First-principles data

- Ag2Cr2O7 [P-1]: r2SCAN+U cell volume per atom 14 A^3/atom; vs expt.: volume 13.74 Å³/atom (diffraction)
- YNi₄Cd [F-43m]: r2SCAN formation energy from the elements -0.3 eV atom⁻¹
- HfO2: the (−111) surface of monoclinic HfO2 with 1 C, 1 O and 2 H added, structure b03721: PBEsol E − E_start -0.52 eV
- La2Sb [Pnnm], (110) surface: PBE workfunction 2.3 eV
- TiNi₂P₂ [P-3m1], (01-11) slab: learned potential, on a structure that it relaxed and DFT didn't ΔE_ads of H* (MLFF energy, MLFF-optimised geometry) 0.31 eV, ΔE_ads of OH (ML potential for both geometry optimisation and energy) -0.26 eV, adsorption energy difference E_ads(H) − E_ads(OH) from MLIP relaxations 0.57 eV
- cation-first junction between AlInAs₂ and underlying AlGa₃As₂Sb₂ held at +0.25% strain: LDA (remark: positive if it keeps its carrier in the second material) valence-band lineup 0.434 eV, conduction band edge discontinuity at the interface 0.101 eV
- zirconium silicon telluride [P4/nmm]: optB88-vdW mass density 6.03 g/cc, total density of states (TDOS) at EF 0.23 per eV per atom; vs expt.: density 6.309 g/cm³ (tetragonal, X-ray density from lattice parameters)
- Si: silicon with 3 As added and 4 Si removed, in charge state +1, structure 29732a: PBEsol E − E_start 0.00 eV